- Mg<sub>4</sub>Pd<sub>3</sub>Cd (R-3m, no. 166): PET-MAD-S 1.6 (machine-learned potential) (remark: without LO-TO splitting) highest phonon wavenumber at q = 0 (without LO–TO splitting) 275 1/cm
- C<sub>3</sub>I<sub>3</sub>N<sub>3</sub> (R-3c, no. 167): HSE06+D3(BJ) (remark: without LO-TO splitting) highest phonon wavenumber at q = 0 (without LO–TO splitting) 1496 1/cm [lab value: C3I3N3 (R3m): highest zone-centre phonon = 2172 cm⁻¹ (78 K, Raman)]
- Ag<sub>3</sub>Pd<sub>3</sub>Sn<sub>2</sub> (R3m, no. 160): PET-MAD-S 1.6 (machine-learned potential) (remark: without LO-TO splitting) highest phonon wavenumber at q = 0 (without LO–TO splitting) 159 1/cm
- XeC<sub>2</sub>O<sub>4</sub>F<sub>2</sub> (C2/m, no. 12): PET-OMat-S+D3(BJ) (machine-learned potential) (remark: without LO-TO splitting) highest phonon wavenumber at q = 0 (without LO–TO splitting) 2357 1/cm